Computed values

| compound | space group | system | expt. | method | mean atomic volume [A^3/atom] |
|---|---|---|---|---|---|
| Al2Rh | P4/mmm | - | - | vdW-DF-C09 | 17.0 |
| CsKTeCl6 | F-43m | biaxially strained by +4.5% in the (111) plane | - | vdW-DF-C09 | 29.5 |
| W2Si3Ge | Amm2 | biaxially strained by +0.8% in the (001) plane | - | PET-MAD-S 1.6 (machine-learned potential) | 13.9 |
| HgZnSe2 | R3m | biaxially strained by +1.6% in the (11-20) plane | - | Stillinger-Weber (force field) | 25.7 |
| Ta2NbVO10 | Pm | -0.75% uniaxial strain along [001] | - | SevenNet-l3i5 (machine-learned potential) | 13.9 |
| TlAlF4 | P4/mmm | +1.5% uniaxial strain along [001] | unstrained TlAlF4 (P4/mmm): volume = 14.23 Å³/atom (diffraction) | DFT (PBEsol) | 14.1 |
| Ge3Si | P3m1 | - | - | RPBE+D3 | 23.0 |
| Ni6BAs2 | P-62m | - | - | DFT-LDA | 10.4 |
| Rb2K3Cl5 | C2/m | - | - | DFT (PBEsol) | 27.3 |
| HfVO4 | I-4m2 | biaxially strained by -3% in the (001) plane | - | PET-OMat-S (machine-learned potential) | 12.6 |
| Li2MgSn | P4/mmm | - | - | PBE+D3(BJ) | 18.2 |
| Zr2Si | I4/mcm | biaxially strained by +3% in the (001) plane | unstrained Zr2Si (I4/mcm): volume = 19.29 Å³/atom (diffraction) | PET-MAD-S 1.6 (machine-learned potential) | 20.4 |
| InAuO | P4/mmm | - | - | DFT-LDA | 16.6 |
| 4H-ZnS | - | biaxially strained by +1.6% in the (0001) plane | unstrained ZnS (4-layer polytype, P63mc): volume = 19.81 Å³/atom (diffraction) | MACE-MPA-0+D3(BJ) (machine-learned potential) | 19.9 |
| GeGa2S4 | R-3m | 4 GPa | - | rev-vdW-DF2 | 17.9 |
| SnSi3C4 | Amm2 | -1.6% uniaxial strain along [100] | - | GFN1-xTB (tight binding) | 11.6 |